Computed values

formula; space group; method; remark; result; lab value
PbBiF7; P2_1; r²SCAN; -; "theoretical smallest direct gap 2.75 eV; theoretical band gap with SOC 2.31 eV"; -
KAg2ScCl6; R3; HSE; -; "theoretical smallest direct gap 4.15 eV; theoretical band gap with SOC 4.08 eV"; -
YbHCl; P4/nmm; HSE; -; "theoretical smallest direct gap 2.63 eV; theoretical band gap with SOC 1.98 eV; theoretical minimum direct band gap with spin-orbit coupling 2.03 eV"; -
SnAs2Te4; R-3m; HSE; -; "theoretical smallest direct gap 0.50 eV; theoretical band gap with SOC 0.21 eV; theoretical minimum direct band gap with spin-orbit coupling 0.43 eV"; -
V2O5; Cc; HSE; -; "theoretical smallest direct gap 3.20 eV; theoretical band gap with SOC 2.98 eV"; "V2O5 (Pmmn): smallest direct gap 2.3 eV (powder, diffuse reflectance); V2O5 (orthorhombic, Pmmn): optical gap 2.2 eV (single crystal, optical absorption edge)"
K2NbBr4Cl2; C2/m; HSE; -; theoretical smallest direct gap 1.65 eV; -
FrV2Br6; C2/m; HSE; -; theoretical smallest direct gap 1.14 eV; -
RbNa2NpBr6; R3; r2SCAN+rVV10; -; "theoretical smallest direct gap 1.94 eV; theoretical band gap with SOC 1.89 eV"; -
KInCr2O8; R-3; HSE; -; "theoretical smallest direct gap 4.11 eV; theoretical band gap with SOC 4.05 eV"; -
C10H12Br4N2Pb; C2/m; HSE; -; "theoretical smallest direct gap 1.25 eV; theoretical band gap with SOC 1.17 eV; theoretical minimum direct band gap with spin-orbit coupling 1.17 eV"; -
Li2O2; P4_2/mnm; HSE; -; "theoretical smallest direct gap 5.82 eV; theoretical band gap with SOC 5.41 eV"; Li2O2 (P63/mmc): optical gap 3.0 eV (powder, 295 K, UV/Vis diffuse reflectance)
K2OsF6; P-3m1; HSE; -; theoretical smallest direct gap 2.31 eV; -
Tl2NiPu3O12; C2/m; HSE; -; theoretical smallest direct gap 2.13 eV; -
Cu3NbSeS3; R3m; HSE; -; "theoretical smallest direct gap 3.00 eV; theoretical band gap with SOC 2.46 eV"; -
C20H16ClNO; P-1; HSE; -; "theoretical smallest direct gap 2.67 eV; theoretical band gap with SOC 2.67 eV"; -
CaFeV(P2O7)2; P1; HSE; -; theoretical smallest direct gap 1.82 eV; -
C20H13N3OS; P-1; HSE; -; "theoretical smallest direct gap 2.31 eV; theoretical band gap with SOC 2.28 eV"; -
K4MgF6; R-3c; HSE; -; "theoretical smallest direct gap 8.34 eV; theoretical band gap with SOC 8.33 eV"; -
CaRhF6; C2/m; HSE; -; theoretical smallest direct gap 2.33 eV; -
AgRhF4; P2_1/c; r²SCAN; -; theoretical smallest direct gap 0.91 eV; -
LaNdCl6; P-6; r2SCAN+rVV10; 4f levels left out; theoretical smallest direct gap 4.55 eV; -
CsSrAsS4; P2_1/m; HSE; -; "theoretical smallest direct gap 3.17 eV; theoretical band gap with SOC 3.17 eV"; -
CePdF6; P-31c; HSE; -; theoretical smallest direct gap 2.90 eV; -
KAgSe; P6_3/mmc; HSE; -; "theoretical smallest direct gap 1.13 eV; theoretical band gap with SOC 1.10 eV"; -
Ra2BrCl3; P-4m2; HSE; -; "theoretical smallest direct gap 6.10 eV; theoretical band gap with SOC 5.87 eV; theoretical minimum direct band gap with spin-orbit coupling 5.95 eV"; -
NaTl2SbCl6; P2_1/c; HSE; -; "theoretical smallest direct gap 4.08 eV; theoretical band gap with SOC 3.77 eV; theoretical minimum direct band gap with spin-orbit coupling 3.90 eV"; -
AlAsO4; P2_1; HSE; -; "theoretical smallest direct gap 6.30 eV; theoretical band gap with SOC 6.28 eV"; -
NdYCl3; C2/m; r2SCAN+rVV10; 4f levels left out; theoretical smallest direct gap 0.79 eV; -
Cs2CO3; P2_1/c; HSE; -; "theoretical smallest direct gap 5.10 eV; theoretical band gap with SOC 5.08 eV"; -
Cs2CdZnP2; Ibam; HSE; -; "theoretical smallest direct gap 0.96 eV; theoretical band gap with SOC 0.92 eV"; -
Rb2MnBrCl5; I4mm; HSE; -; theoretical smallest direct gap 1.83 eV; -
C6H5BrN2; P2_1/c; HSE; -; "theoretical smallest direct gap 2.67 eV; theoretical band gap with SOC 2.60 eV"; -